Computed values

With PBE, we obtain for IrAl$_2$ intermetallic (space group I4/mcm) (in the unit cell of IrCo$_2$) a density of electronic states g(E) within roughly 0.4 eV on either side of the Fermi level of 0.456 states/eV per atom.

Calculations on Co3Pd2Si10 (space group C2/m) with MACE-MPA-0 (machine-learned potential) yield an E$_f$ of -0.37 eV atom⁻¹.

Calculations on a sheet of HfZrS3Se with PBEsol yield an electron affinity (EA) of 5.45 eV.

With PBEsol, we obtain for PdAu$_4$ intermetallic (space group C2/m) ((010)-plane biaxial strain: -1.5%) (remark: doubtful) a total energy per atom referenced to zero strain of 3.639 meV/atom.

Calculations on a sheet of VOCl (biaxial in-plane strain ε = +2%) with HSE06 yield a magnetic moment of 0.67 μB/atom.

Calculations on tetragonal FeTe with r2SCAN+rVV10 (remark: doubtful) yield a minimum optical phonon frequency ω$_{min}$ at the Γ point (imaginary modes negative) of 90.02 cm⁻¹.

Calculations on HfZrO$_4$ (hafnium zirconium oxide) (space group P2$_1$/c) with PBEsol yield a structural energy difference relative to the R$\bar{3}$m form of 8.24 meV/atom.

With rSCAN, we obtain for Ti$_2$CN (space group R$\bar{3}$m) a cell volume per atom of 9.8 Å³ per atom.

Calculations on Ba$_8$Sb$_4$OH$_2$ (space group I4/mmm) with PBEsol yield an electron band mass of 0.16 mₑ.

With PBEsol, we obtain for AgCu2In (space group P3m1) a ⟨v$_F$⟩ of 9.311 10⁵ m/s.

Calculations on cubic TiPbO$_3$ (at 12 GPa) with PBE yield a minimum optical phonon frequency ω$_{min}$ at the Γ point (imaginary modes negative) of -109.8 cm⁻¹, a mean electronic dielectric constant ε$_∞$ of 8.427, an orientationally averaged refractive index in the long-wavelength limit of 2.903 and a birefringence Δn (n$_e$ − n$_o$) of 0.000. In experiments on TiPbO3 (P4mm) at ambient pressure, the electronic permittivity is 7 (300 K). In experiments on TiPbO3 (tetragonal, P4mm) at ambient pressure, the refractive index is 2.75 (at 589 nm).

With PBE, we obtain for Mo$_2$Ti$_2$CN (space group Cmmm) (remark: doubtful: it includes the strain energy of another functional's geometry) an E$_f$ of -0.67 eV atom⁻¹.

With PET-OMAD-S (machine-learned potential), we obtain for Ge5SSe2Te2 (space group Cm) (-4.5% biaxial strain in the (001) plane, other dimensions held) a total energy per atom referenced to zero strain of 30.45 meV/atom and an avg. in-plane stress (+ = tension) of -5.124 GPa.

With PBE, we obtain for La$_2$YLuO$_6$ (lanthanum yttrium lutetium oxide) (space group P3m1) (+0.5% [11$\bar{2}$0] uniaxial strain) a cell length a of 3.787 angstrom, a lattice parameter c of 11.94 angstrom, a volumetric mass density of 7.112 g/cc, an average distance from each atom to its closest neighbor of 2.331 angstrom, a minimum first-shell distance around La of 2.303 angstrom and a largest La–ligand distance in the first coordination shell of 2.742 angstrom.

With PET-MAD-S 1.6 (machine-learned potential), we obtain for GaInPAs (space group R3m) ((0001)-plane biaxial strain: -0.75%) a minimum optical phonon frequency ω$_{min}$ at the Γ point (imaginary modes negative) of 59.55 cm⁻¹.

Calculations on WC-type NbN ((0001)-plane biaxial strain: +3%) with PBEsol yield a cell volume per atom of 11.2 Å³ per atom. Experimentally, unstrained NbN (P-6m2) has a volume of 10.44 Å³/atom (diffraction).

With r²SCAN, we obtain for a sheet of Bi an in-plane ⟨Y$_{2D}$⟩ of 26.98 N/m.

With PBE, we obtain for La$_4$CoCd intermetallic (space group F$\bar{4}$3m) a magnetic moment of 0.00 μB/atom.

Calculations on Ga5P4As (space group I-4m2) with PET-OMAD-S (machine-learned potential) yield a cell volume per atom of 20.6 Å³ per atom.

Calculations on InGaSe$_2$ (indium gallium selenide) (space group R3m) with MACE-MPA-0+D3(BJ) (machine-learned potential) yield an E$_f$ of -0.53 eV atom⁻¹.

Calculations on Ge$_9$Si$_7$ (space group P3m1) ((10$\bar{1}$0)-plane biaxial strain: +1.5%) with PBE yield a total energy per atom referenced to zero strain of 4.775 meV/atom and an avg. in-plane stress (+ = tension) of 2.377 GPa.

With GFN1-xTB (tight binding), we obtain for CuPt-ordered Ga$_2$PAs a cell volume per atom of 23.2 Å³ per atom.

With PBEsol, we obtain for Pd$_2$TeSe$_3$ (space group P2$_1$) (+0.5% [001] uniaxial strain) a cell volume per atom of 20.4 Å³ per atom.

Calculations on PdAg3 (space group I4/mmm) (-1.5% uniaxial strain along [001]) with LDA yield a theoretical bandgap energy of 0.00 eV.